formula	space group	system	lab value	functional	result
CrVSr3O6	C2/c	-	-	r2SCAN	max. atomic spin moment ms 2.770 μ_B
Ga4Sb3P	P-43m	-	-	LDA	V/N 25.9 Å3/atom
CoCl2	-	two-dimensional (2D) nanosheet, uniaxially strained by -1.5% along a shortest lattice vector	-	SevenNet-0 (machine-learned potential)	lowest optical phonon frequency at Γ (imaginary shown as negative) 137.9 cm-1
Pt5La	P6/mmm	uniaxially strained by -0.8% along [1-100]	unstrained Pt5La (P6/mmm): volume 18.42 Å³/atom (diffraction)	r2SCAN	V/N 18.6 Å3/atom
rhombohedral SbI3	R-3	-	a = 7.485, c = 20.93 Å (trigonal (red), AsI3 type, 298 K, X-ray powder diffraction), density 4.85 g/cm³ (hexagonal, 297 K)	PBE+D3(BJ)	cell parameter a 7.390 Å; c-axis length 20.48 Å; ρ 5.169 g/cm³; nearest-neighbor distance averaged over all atoms 3.017 Å
Ge3Si3N8	P-6	-	-	PBE0	calculated Eg^dir 5.189 eV
SnGe4Pb	P21	-	-	MACE-MPA-0 (machine-learned potential)	V/N 27.9 Å3/atom
Al3In2P5	Imm2	-	-	HSE06@PBE	calculated Eg^dir 1.942 eV
Nb4CNS2	P-3m1	strained +2.4% in shear between [1-100] and [0001]	-	PBE	nearest-neighbor distance averaged over all atoms 2.291 Å; shortest center-to-vertex distance in the S coordination polyhedron 2.596 Å; maximum distance from S to its first-shell neighbors 2.665 Å
PdCs2F6	Fm-3m	+2% [111] uniaxial strain, lateral dimensions fixed	-	PBE	calculated bandgap 2.30 eV
Ga3AlCu4O8	P-3m1	-	-	PBE+D3(BJ)	calculated Eg^dir 1.640 eV
Fe3O4	F-43m	-	-	HSE03	calculated bandgap 0.00 eV